First-principles data

compound	space group	system	functional	remark	result	experimental value
2H-elemental silicon	-	-	WC	-	v_L (polycrystal) 8.680 km/s; polycrystalline shear wave velocity 5.112 km/s; elastic Debye temperature θ_D 620.5 K	Si (Fd-3m): longitudinal speed of sound 8430 m/s, transverse speed of sound 5.33 km/s; Si (phase not stated): Debye temperature 645 K (low temperature limit)
trigonal Ni5Cu3Al4	#156	at 10 GPa	MACE-MPA-0 (machine-learned potential)	-	cell volume per atom 11.3 A^3/atom	-
hexagonal TaWS4	#187	+1.5% biaxial strain in the (0001) plane	r2SCAN+D3(BJ)	-	cell volume per atom 19.2 A^3/atom	-
trigonal ordered WS0.5Se1.5	#164	P-3m1 order with 5% unlike pairs	PBE+D3(BJ)	-	configurational energy (P3m1 ordering taken as zero) 1.235 meV atom⁻¹	-
hexagonal Ta2CrCN2	#187	-	DFT-PBEsol	-	volumetric mass density 12.54 g cm⁻³; average nearest-neighbour interatomic distance 2.142 angstrom; length of lattice vector a 2.893 angstrom; lattice parameter c 8.290 angstrom; average Cr-site bond length (6 nearest neighbors) 2.081 angstrom	-
tetragonal GeO2 (germanium(IV) oxide)	#141	-	DFT-PBE	-	cell volume per atom 10.8 A^3/atom	GeO2 (P42/mnm): volume 9.22 Å³/atom (diffraction)
rhombohedral NaBiSe2	#166	-	SevenNet-l3i5+D3(BJ) (machine-learned potential)	-	isotropic shear modulus μ (Hill approximation) 19.14 GPa; Hill Young's modulus E_H 49.30 GPa; stiffness matrix element C11 71.51 GPa; stiffness matrix element C12 26.91 GPa; stiffness matrix element C13 26.66 GPa; stiffness matrix element C33 50.35 GPa	-
trigonal ordered W0.5Mo0.5Se0.5TeS0.5	#156	+1.5% biaxial strain in the (0001) plane, other dimensions held	rev-vdW-DF2	-	average nearest-neighbour interatomic distance 2.585 angstrom; minimum first-shell distance around Se 2.564 angstrom; maximum distance from Se to its first-shell neighbors 2.564 angstrom	-
HgZnS2	P3m1	+0.8% uniaxial strain along [0001]	PW91	-	cell volume per atom 23.1 A^3/atom	-
hexagonal VReS4	#187	-	PBE+D3(BJ)	-	density of states N(E) averaged over approximately E_F ± 0.2 eV 0.906 states/eV per atom	-
monoclinic TiWO5	#6	-1.2% uniaxial strain along [001]	PET-MAD-S 1.6 (machine-learned potential)	-	cell volume per atom 11.9 A^3/atom	-
Ga3N2As	P3m1	+1% biaxial strain in the (0001) plane, other dimensions held	WC	-	density of states N(E) averaged over approximately E_F ± 0.2 eV 0.113 states/eV per atom	-
rhombohedral MgO2 (magnesium dioxide)	#166	+1.8% shear strain between [1-100] and [0001]	PET-OMAD-S (machine-learned potential)	-	strain energy per atom 0.651 meV atom⁻¹; shear component of the stress tensor 1.094 GPa	-
willemite-II trisilicon tetranitride	-	-	SevenNet-0+D3(BJ) (machine-learned potential)	without LO-TO splitting	ω_max(Γ) 939 cm^-1	Si3N4 (beta, P63/m): highest zone-centre phonon 1045 cm⁻¹ (ceramic, 300 K, micro-Raman)
tetragonal Ba2TiRuO6	#123	-	DFT-PBE	-	ΔE_f -2.42 eV atom⁻¹	-
monoclinic CuP2 (copper diphosphide)	#14	-	DFT-PBEsol	doubtful	harmonic average of the effective mass of holes over crystal directions 0.449 mₑ	-